## TiPtS3Te [No. 156]
HSE results
remark: doubtful: it includes the strain energy of another functional's geometry
formation energy per atom: -0.80 eV per atom

## YPt2Al3 [No. 191]
GGA-PBEsol results
lowest optical phonon frequency at Γ (imaginary shown as negative): 100.4 cm⁻¹
phonon-induced electrical resistivity parallel to the basal plane at 300 K: 34.23 micro-ohm cm
phonon-induced electrical resistivity in the c direction at 300 K: 15.16 micro-ohm cm
electron-phonon coupling strength λ: 0.737
electron mean free path (EMFP) at 300 K: 7.680 nm

## Rb2MgSiSe4 [No. 121]
TASK results
hole effective mass (harmonic mean over directions): 1.643 m_e

## sinoite (Si2N2O), +3% biaxial strain in the (001) plane
B1WC results
calculated lowest direct bandgap: 6.094 eV

## Ga4NPSbAs [No. 82]
HSE results
calculated energy gap: 1.38 eV

## Ag2PbGeS2Se2 [No. 5]
GGA-PBEsol results
remark: without LO-TO splitting
top zone-centre optical mode: 371 cm⁻¹

## ordered Hf0.5Zr0.5S2 [No. 10]
r2SCAN+D3(BJ) results
shortest S nearest-neighbour distance: 2.534 Å
maximum first-shell S–neighbour separation r_max: 2.563 Å

## ordered MgSe0.5Te0.5 [No. 156]
PET-MAD-S 1.6 (machine-learned potential) results
isotropic average of the lattice thermal conductivity tensor at 300 K: 11.35 W m-1 K-1
κL perpendicular to c at 300 K: 11.99 W m-1 K-1
κL along the c axis at 300 K: 10.08 W m-1 K-1
κl,avg (300 K, no isotope scattering): 12.01 W m-1 K-1

## YAgSSe [No. 35]
HSE results
calculated lowest direct bandgap: 1.848 eV

## AlSeCl7 [No. 1], at 8 GPa
rVV10 results
average volume per atom: 20.8 Å^3/atom
lab value: AlSeCl7 (P1) at ambient pressure: volume 28.02 Å³/atom (diffraction)

## YScGe2 [Amm2]
MS-B86bl results
remark: doubtful: it includes the strain energy of another functional's geometry
formation energy per atom: -0.89 eV per atom

## RuIr7 [No. 225]
GGA-PBEsol results
formation energy per atom: -0.02 eV per atom